First-principles data

DD-PBE0 gives AlSb [F-43m] a calculated minimum direct band gap of 2.016 eV. Measurements on it find a smallest direct gap of 2.3 eV (zincblende, 0 K, at zone centre).
MACE-MPA-0 (machine-learned potential) gives Ag1 Ir1 Nb1 Pt1 [No. 47] a softest optical mode frequency at q = 0 (negative if unstable) of 59.41 1/cm.
PET-MAD-S 1.6 (machine-learned potential) predicts that As1 Ca1 Mg2 P1 [No. 156] (SL with (m, n) = (1, 1)) has a Debye temperature (elastic) of 447.9 K.
HSE06 gives Cu3 Pt1 [No. 65] (lattice fixed to that of PtPd3) an electronic DOS in a window of about ±0.2 eV centered on the Fermi energy of 0.278 states/eV per atom and a mean Fermi speed of 8.810 10⁵ m/s.
PET-MAD-S 1.6 (machine-learned potential) gives In2AlAs3 [P-3m1] a volume per atom of 21.4 A^3/atom.
HSE06 gives InAl2Bi3 [Imm2] (on the lattice of InAl2Sb3) a calculated energy band gap of 0.27 eV.
r2SCAN gives ZrAg4 [I4/m] (remark: doubtful: the k-mesh, or the interpolation on it, may be too coarse) a lattice parameter along the a axis of 6.636 Å and a c-axis length of 4.080 Å.
HSE06 gives Cu2 In2 O1 S3 [No. 8] a calculated energy band gap of 1.28 eV.
PBEsol gives Ir1 Pt3 Rh4 [No. 166] (at 3 gigapascals) a softest optical mode frequency at q = 0 (negative if unstable) of 107.8 1/cm.
r2SCAN predicts that Ni3 Ta1 [No. 69] has a Debye temperature (elastic) of 421.6 K.
PET-OMAD-S (machine-learned potential) gives Al2 Pt1 Ru3 Ti2 [No. 123] a C44 of 92.37 GPa, a Poisson's ratio from the Hill-averaged bulk and shear moduli of 0.282, a longitudinal sound velocity vl (polycrystalline) of 5.931 km s⁻¹, a transverse wave speed cT in a polycrystalline solid of 3.266 km s⁻¹ and a Debye temperature (elastic) of 451.3 K.
r2SCAN+SOC predicts that Ru5 Si4 Ta1 [No. 123] (-0.75% (110) biaxial strain) has a volume per atom of 12.9 A^3/atom.
HSE06 predicts that ordered Ga0.5Al0.5N [No. 129] (+0.8% (001) biaxial strain) has a calculated energy band gap of 3.25 eV.
PBEsol on HSE06 bands with spin–orbit coupling predicts that 1T-hafnium(IV) sulfide (at 1.5 gigapascals) (remark: doubtful) has a 300 K electron mobility along the crystallographic c-axis of 14.88 cm²/(V s).
SCAN+rVV10 gives ordered MgSn0.5Ge0.5AsP [No. 5] a directionally averaged hole effective mass (harmonic mean) of 0.276 mₑ and an energy relative to the composition-weighted average of Mg2SnGeP4 and Mg2SnGeAs4 in their I-4 forms of 3.798 meV/atom.
vdW-DF3-opt2 predicts that Ag1 As1 Si1 [No. 160] has a volume per atom of 23.2 A^3/atom.
PBEsol gives orthorhombic zinc germanium dinitride [No. 33] (+0.75% (001) biaxial strain) a static dielectric constant κ of 10.8.
PBEsol gives tristrontium dibismuthide (Sr3Bi2) [No. 164] a volumetric mass density of 5.771 g/cc, a nearest-neighbor distance averaged over all atoms of 3.382 Å, a lattice parameter along the a axis of 5.623 Å, a c-axis length of 7.154 Å and an average Bi-site bond length (8 nearest neighbors) of 3.484 Å.
r2SCAN+D4 predicts that Ag1 Li1 O4 Sr2 [No. 123] has a softest optical mode frequency at q = 0 (negative if unstable) of 104.9 1/cm.
optB88-vdW predicts that BaC2 [C2/m] (remark: without LO-TO splitting) has an ω_max(Γ) of 1819 1/cm. Experimentally, BaC2 (I4/mmm) has a highest zone-centre phonon of 1832 cm⁻¹ (powder).
HISS gives Ge1 Se2 Ta1 [No. 187] a C13 of 24.77 GPa, a C33 of 193.1 GPa, a C44 of 14.23 GPa and a Poisson's ratio from the Hill-averaged bulk and shear moduli of 0.292.
HSE06 predicts that Cd3HgS2Te2 [P3m1] (at 6 GPa) (remark: without LO-TO splitting) has an ω_max(Γ) of 311 1/cm.
HSE06 predicts that scandium oxysulphide (Sc2O2S) [No. 164] has a calculated energy band gap of 3.25 eV.
PBEsol predicts that cubic antiperovskite Sr3NBi has a volume per atom of 27.8 A^3/atom.